B2 TlY: theory against experiment

Lattice constant a: calculated: GGA-PBEsol 3.736 Å | expt.: 3.751 Å (diffraction)
Volume: calculated: WC 26.08 Å³/atom; LDA 25.06 Å³/atom; r²SCAN+rVV10 26.74 Å³/atom; GGA-PBE 27.5 Å³/atom; r²SCAN 27.04 Å³/atom; GGA-PBEsol 26.08 Å³/atom; PET-OMAD-S (machine-learned potential) 26.02 Å³/atom | expt.: 26.39 Å³/atom (diffraction)